Computed values

With PBE, we obtain for a Th3Sn(111) slab (Pm-3n) an E_vac − EF of 3.35 eV.
Calculations on LaCrGe3 (P6_3/mmc) with PBE yield a ρ_calc of 7.06 g/cc, a formation energy with respect to competing phases of -6 meV per atom, a cohesive energy of 4.36 eV atom⁻¹ and a total density of states (TDOS) at EF of 0.43 per eV per atom.
Calculations on the (10-10) surface of HgTiN2 (P63/mmc) with r2SCAN yield a surface energy γ of 0.70 J/m^2.
Calculations on U2RuC2 (I4/mmm) with r2SCAN yield an average volume per atom of 14.9 Å3/atom.
With r2SCAN, we obtain for HfCl2F2 (I4/mmm) a magnetization M of 0.00 Bohr magnetons per atom.
Calculations on Cs2CdS2 (Ibam) with r2SCAN+rVV10 yield an average volume per atom of 34.2 Å3/atom.
Calculations on BaAuBi (P-6m2) with r2SCAN+rVV10 yield an average volume per atom of 32.6 Å3/atom. Experimentally, BaAuBi (P63/mmc) has a volume of 31.84 Å³/atom (diffraction).
With an optimally tuned hybrid (PBE-based), we obtain for GaAlS3 (R-3m) an optimally tuned short-range exact-exchange fraction of 34.0 % and a Wannier spread Ω of the orbital used for tuning of 2.24 Å².
With HSE06, we obtain for SrAl2S4 (I4/m) a calculated energy band gap of 4.59 eV.
Calculations on ZrNCl (P4/nmm) with r2SCAN+D4 yield a ρ_calc of 3.34 g/cc and a formation energy with respect to competing phases of 172 meV per atom.
With r2SCAN+rVV10, we obtain for a ZnIn2S4(001) slab (P2_1/m) an ionization energy of 7.07 eV.
With VASP (PBE, rigid bands), we obtain for Cl|Si2Ge4|H with 3×10¹² electrons per cm² a gate electrode voltage of -0.0358 V and a capacitance-equivalent thickness t_CET of 1.90 nm.
With DD-RSH-CAM with spin-orbit coupling, we obtain for LaTaO2F4 (I4/m) a calculated Eg^dir − Eg (DD-RSH-CAM) of 0.32 eV.
With r2SCAN+U, we obtain for Na3FeO4 (Fmm2) a magnetization M of 0.00 Bohr magnetons per atom.
With r2SCAN+U, scaled to measurement, we obtain for BiCd2O2(PO4) (P2_12_12_1) a r²SCAN+U emission energy Eem of Mn²⁺ of 1.70 eV.
With r2SCAN+rVV10, we obtain for Na8HgCd3Br16 (Pm) a formation energy of -1.39 eV atom⁻¹.
Calculations on MgSnO3 (R3c) with r2SCAN+rVV10 yield a ρ_calc of 5.75 g/cc, a formation energy with respect to competing phases of 0 meV per atom and a cohesive energy of 5.15 eV atom⁻¹.
With PBEsol ΔSCF estimate, scaled to measurement, we obtain for La2Br3Cl3 (P-6) a predicted lowest Ce³⁺ 4f → 5d excitation energy of 4.11 eV.
With HSE06, we obtain for NaLi4H5 (R-3m) a calculated energy band gap of 4.51 eV.
With optB86b-vdW, we obtain for the (0001) surface of CuCdI3 (P-3m1) a surface energy γ of 0.13 J/m^2.
Calculations on cubic perovskite KPaO3 with HSE06 yield a calculated minimum direct band gap of 5.38 eV.
Calculations on beta-Ti6Sn5 with PBEsol yield an average volume per atom of 18.8 Å3/atom. Experiment gives it a volume of 19.04 Å³/atom (diffraction).
With r2SCAN, we obtain for BaCdZnF6 (Cmc2_1) a magnetization M of 0.00 Bohr magnetons per atom.
Calculations on KSiBO4 (P-6) with r2SCAN yield a ρ_calc of 2.89 g/cc, a formation energy with respect to competing phases of 42 meV per atom and a cohesive energy of 6.00 eV atom⁻¹.
Calculations on ReAl (P4/nmm) with PBE yield a magnetization M of 0.00 Bohr magnetons per atom.
Calculations on a Sc2Ru(110) slab (I4/mcm) with PBE yield an E_vac − EF of 2.91 eV.
With r2SCAN, we obtain for the (11-20) surface of CaAuPb (P-6m2) a surface energy γ of 0.79 J/m^2.
With HSE (33% exact exchange) defect energies in mass action, we obtain for 700 °C-grown GaSb + 12% AlSb alloy (anion share 1, Zn dopant at 10^19.8 atoms/cm³) a log10 of the free hole concentration p in cm⁻³ of 19.79, a log10 of the solid solubility limit in atoms/cm³ of 20.68 and a dopant supersaturation of -0.406 eV.
With PBEsol, we obtain for Sc2Rh5B2Sb (P4/mbm) a ρ_calc of 9.11 g/cc and a total density of states (TDOS) at EF of 0.28 per eV per atom.
With r2SCAN+rVV10, we obtain for an AlGeSe(0001) slab (P-3m1) a semilocal IP of 4.55 eV and an electron affinity Eea calculated with a semilocal XC functional of 3.37 eV.
Calculations on the (001) surface of Ti2AlSi3 (Amm2) with r2SCAN (remark: on the first side of (001), nearest to Si) yield an E_ads(dissociated H2, adjacent fragments, r2SCAN) of 0.41 eV.
Calculations on MoS2: monolayer MoS2 with 2 Ni and 1 Re added, and 1 Mo and 1 S removed, structure 02c305 with our DFT code (PBEsol) yield an energy referenced to the starting point of -0.20 eV.